Calculated properties

Within HSE06@PBE, hexagonal In2GaAlO6 (space group No. 187) (+0.8% uniaxial strain along [0001]) is found to have a computed direct gap E_g,dir of 3.420 eV.
Within HSE06@PBE, trigonal AlGaN2 (space group No. 156) (-1% biaxial strain in the (11-20) plane) is found to have a computed direct gap E_g,dir of 4.324 eV.
Within PBE0@PBE, trigonal Mg2CdZnO4 (space group No. 156) (+4.5% shear strain between [1-100] and [0001]) is found to have a computed direct gap E_g,dir of 3.131 eV.
MgAl2O4 spinel (-0.5% biaxial strain in the (001) plane) was studied in GGA-PBEsol, where its computed direct gap E_g,dir equals 5.267 eV.
LaNbO4 (space group P-4m2) (on the lattice of LuNbO4) was studied in r²SCAN, where its computed direct gap E_g,dir equals 1.306 eV. When LaNbO4 (C2/c) is measured, the optical gap is 4.35 eV (from a fit that allows for excitons, at an unstated temperature, by diffuse reflectance, on a powder).
Within HSE06@PBE, SnGe3Si2N8 (space group Pm) (+4.5% shear strain between [001] and [010]) is found to have a computed direct gap E_g,dir of 3.468 eV.
Within PBE+D3(BJ), WMoS2Se2 (space group P3m1) (+1% biaxial strain in the (0001) plane) is found to have a computed direct gap E_g,dir of 1.341 eV. When WMoS2Se2 (alloy, P63/mmc) is measured, the optical gap is 1.74 eV (nanostructure, UV-Vis absorbance).
Within r²SCAN+D4, MgZnCl4 (space group C2/m) (+0.8% biaxial strain in the (100) plane) is found to have a computed direct gap E_g,dir of 5.120 eV.